Simulation summary

Formula & Symmetry & System & Theory & Result & experiment \\
\hline
cubic CdCu & Pm-3m & - & PET-OMat-S (machine-learned potential) & volume 16.3 Å³ per atom & - \\
tetragonal Au2LiRb & P4/mmm & external pressure of 2 GPa & PET-MAD-S 1.6 (machine-learned potential) & volume 21.7 Å³ per atom & - \\
orthorhombic CoVSi & Pnma & (100) plane strained biaxially by -1% & DFT (PBE) & lattice constant a 6.021 Å; lattice constant b 3.527 Å; lattice constant c 6.771 Å; density 6.373 g/cm³; mean distance to the nearest neighbour 2.326 Å; shortest distance from Co to its first shell of neighbours 2.234 Å & CoVSi (Pnma): a = 5.941 Å (powder, Guinier X-ray diffraction, on the paper's own axes) \\
cubic NiCo3Fe4 & Im-3m & +2% [111] uniaxial strain & MEAM (force field) & volume 11.7 Å³ per atom & - \\
orthorhombic Ti2CaSrO6 & Cmmm & - & r2SCAN meta-GGA & volume 11.6 Å³ per atom & - \\
zinc-blende InAs & - & (001) plane strained biaxially by -1.5% & DFT (PBEsol) & density 5.652 g/cm³; mean distance to the nearest neighbour 2.626 Å; shortest distance from As to its first shell of neighbours 2.626 Å; longest distance from As to its first shell of neighbours 2.626 Å; strain normal to the (001) plane 1.674 % & unstrained InAs (cubic, F-43m): density = 5.67 g/cm³ (298 K) \\
cubic AlNi2Mo & Fm-3m & - & DFT (PBE) & density 7.742 g/cm³; mean distance to the nearest neighbour 2.558 Å; lattice constant a 5.908 Å; mean distance from the Mo site to its 8 nearest neighbours 2.558 Å & - \\
RbSbF6 & R-3 & +2.4% biaxial strain in the (10-10) plane, other dimensions held & AM05 & calculated band gap 4.41 eV & - \\
SnGeO4 & Pmn21 & - & GW (G₀W₀@PBE) & calculated smallest direct gap 2.628 eV & - \\
trigonal Sn4ZrS10 & P-3m1 & (0001) plane strained biaxially by +1.6% & PBE+D3(BJ) & lattice constant a 3.719 Å; lattice constant c 28.53 Å; density 4.308 g/cm³; mean distance to the nearest neighbour 2.592 Å; shortest distance from Zr to its first shell of neighbours 2.575 Å; longest distance from Zr to its first shell of neighbours 2.575 Å & - \\
orthorhombic AlCuRuNb & Pmmm & (001) plane strained biaxially by +0.8% & r2SCAN meta-GGA & lattice constant a 3.122 Å; lattice constant b 4.283 Å; lattice constant c 4.379 Å; density 8.070 g/cm³; mean distance to the nearest neighbour 2.650 Å; shortest distance from Al to its first shell of neighbours 2.650 Å & - \\
TiIrCo2 & P4/mmm & +1% biaxial strain in the (110) plane & DFT (PBEsol) & density of states within about 0.2 eV of the Fermi level 1.113 states/eV per atom; mean Fermi velocity 2.973 10⁵ m/s; energy relative to the unstrained cell 3.703 meV/atom; mean in-plane stress, positive in tension 5.211 GPa & - \\
tetragonal SnTiSr2O6 & I4/m & -1.6% [100] uniaxial strain & r2SCANh & calculated smallest direct gap 4.497 eV & - \\
CoCO3 & R-3c & +1.5% uniaxial strain along [0001] & DFT (PBE) & volume 9.6 Å³ per atom & unstrained CoCO3 (R-3c): volume = 9.39 Å³/atom (diffraction) \\
Zr4Ta3N7 & C2/m & - & PET-MAD-S 1.6 (machine-learned potential) & formation energy -1.54 eV per atom & - \\
trigonal GaB2As2Sb & P3m1 & - & DFT (PBE) & lowest optical phonon at the zone centre (negative if imaginary) 67.64 cm⁻¹ & - \\